{"formula": "BaAg2SiSe4", "sg": "I-42m, tetragonal", "xc": "HSE06 hybrid DFT", "cell volume per atom [Å^3/atom]": 27}
{"formula": "ScYSe3", "sg": "P21/m, monoclinic", "xc": "r²SCAN50", "cell volume per atom [Å^3/atom]": 27}
{"formula": "In2Ga3As2Sb3", "sg": "Imm2, orthorhombic", "xc": "PET-MAD-S 1.6 (machine-learned potential)", "cell volume per atom [Å^3/atom]": 29}
{"formula": "L12 HfPt3", "xc": "DFT (PBEsol)", "cell volume per atom [Å^3/atom]": 16, "observed": "HfPt3 (P63/mmc): volume = 15.83 Å³/atom (diffraction)"}
{"formula": "CdZnSSe", "sg": "R3m", "case": "-3% uniaxial strain along [0001]", "xc": "Stillinger-Weber (force field)", "cell volume per atom [Å^3/atom]": 23}
{"formula": "stannite Cu2CdSnS4", "sg": "I-42m", "xc": "BEEF-vdW", "cell volume per atom [Å^3/atom]": 22}
{"formula": "Cd2AlPN4", "sg": "Pmn21, orthorhombic", "xc": "DFT-LDA", "cell volume per atom [Å^3/atom]": 12}
{"formula": "BaSnF6", "sg": "Fm-3m, cubic", "case": "biaxial ε_∥ = -0.8%, (001) plane", "xc": "PET-MAD-S 1.6 (machine-learned potential)", "cell volume per atom [Å^3/atom]": 24}
{"formula": "BeCuSn2As4", "sg": "I-42m, tetragonal", "xc": "DFT (PBEsol)", "cell volume per atom [Å^3/atom]": 23}
{"formula": "W2Cu", "sg": "P-3m1, trigonal", "xc": "EAM (force field)", "cell volume per atom [Å^3/atom]": 15}
{"formula": "half-Heusler TiPtGe", "sg": "F-43m", "xc": "mBEEF", "cell volume per atom [Å^3/atom]": 17}
{"formula": "Cd4ZnSe2Te3", "sg": "R3m, rhombohedral", "xc": "DFT (PBEsol)", "cell volume per atom [Å^3/atom]": 30}